## (11-20) wurtzite cadmium sulfide surface, 8.3 Å thick layer
HSE06@PBE results
ionization potential (IP): 6.78 eV
observed: CdS (P63mc): ionisation energy 7.21 eV

## (11-20) Al<sub>2</sub>NP surface in P3m1, trigonal, 5.2 Å thick layer
LDA results
ionization potential (IP): 5.49 eV

## (111) cubic silver oxide surface, 8.1 Å thick layer
HSEsol results
ionization potential (IP): 5.83 eV

## (10-10) ordered Mg<sub>0.5</sub>Zn<sub>0.5</sub>Se surface in P6<sub>3</sub>mc, hexagonal, 3.6 Å thick layer
LDA results
ionization potential (IP): 6.26 eV

## Sc2InAlN4 in C2/m, (010) surface, 4.8 Å film
PBE results
ionization potential (IP): 3.82 eV

## (10-10) RbCs<sub>5</sub>Cl<sub>6</sub> surface in P-3m1, trigonal, 12.6 Å thick layer
PBEsol results
ionization potential (IP): 5.37 eV

## (110) c-boron nitride surface, 7.7 Å thick layer
r2SCAN results
ionization potential (IP): 6.81 eV

## (11-20) AlInPAs surface in P3m1, trigonal, 4.1 Å thick layer
PBE results
ionization potential (IP): 5.62 eV

## wurtzite MgO in P63mc, (10-10) surface, 5.7 Å film
r2SCAN results
ionization potential (IP): 5.79 eV
observed: MgO (Fm-3m): ionisation energy 9.1 eV (UPS)

## MoSSe in P3m1, trigonal, two-dimensional (2D) nanosheet, 1L
rev-vdW-DF2 results
remark: doubtful
ionization potential (IP): 5.48 eV

## ZnTe in F-43m, (110) surface, 15.0 Å film
PBEsol results
ionization potential (IP): 5.13 eV
observed: ionisation energy 5.76 eV ((110) face)

## (001) Al<sub>4</sub>SiO<sub>8</sub> surface in C2/m, monoclinic, 7.4 Å thick layer
PBEsol results
ionization potential (IP): 6.61 eV

## (11-20) ordered AlP<sub>0.5</sub>Sb<sub>0.5</sub> surface in R3m, rhombohedral, 8.3 Å thick layer
LDA results
ionization potential (IP): 5.28 eV

## (10-10) 2H-silicon carbide surface in P6<sub>3</sub>mc, hexagonal, 21.4 Å thick hydrogen-passivated film
PBE results
ionization potential (IP): 4.92 eV

## (010) aluminum monoxycarbide surface in Ima2, orthorhombic, 7.8 Å thick layer
PBE results
ionization potential (IP): 4.19 eV

## (110) orthorhombic ytterbium dihydride surface, 8.9 Å thick layer
HSE06 results
remark: 4f levels left out
ionization potential (IP): 5.46 eV

## (110) Cs<sub>3</sub>BrI<sub>2</sub> surface in P4/mmm, tetragonal, 6.3 Å thick layer
RPBE results
ionization potential (IP): 5.04 eV

## Sn2S3Se in Cm, sheet, 2 layers
PBE+D3 results
remark: doubtful
ionization potential (IP): 6.33 eV

## Si3N4, (0001) film, about 7 Å thick, with P for the outermost N
PBEsol results
ionization potential (IP): 5.62 eV

## (100) tantalum pentoxide surface in Pmmn, orthorhombic, 9.7 Å thick layer
revPBE results
ionization potential (IP): 6.03 eV

## monoclinic KO3Cl in P21/m, (010) surface, 5.6 Å film
PBE0@PBE results
ionization potential (IP): 8.37 eV

## GaInAl2O6 in P-3m1, No. 164, (10-10) face, film 5.4 angstroms in thickness
LDA results
ionization potential (IP): 6.56 eV

## ordered W<sub>0.5</sub>Mo<sub>0.5</sub>S<sub>2</sub> in Pmma, orthorhombic, two-dimensional (2D) nanosheet, 2L
optB88-vdW results
ionization potential (IP): 5.62 eV

## (010) aluminum selenide surface in Cc, monoclinic, 10.0 Å thick layer
PBEsol results
ionization potential (IP): 5.89 eV